SmZrF7 (P21): theory against experiment

Volume: calculated: DFT-r2SCAN 16.17 Å³/atom; DFT-PBE 16.78 Å³/atom; PBE0 16.38 Å³/atom | measured: 15.87 Å³/atom (diffraction)